Calculated properties

Al₆B₄Cu₂O₁₇ in Cm, No. 8 by HSE06 => calculated electronic band gap 4.14 eV
magnesium zinc sulfide (MgZn₃S₄) in I4̄2m, No. 121 by HSEsol => calculated electronic band gap 3.54 eV [observed: Zn0.75Mg0.25S (alloy, P63mc): band gap = 3.95 eV (film, 300 K, optical transmission)]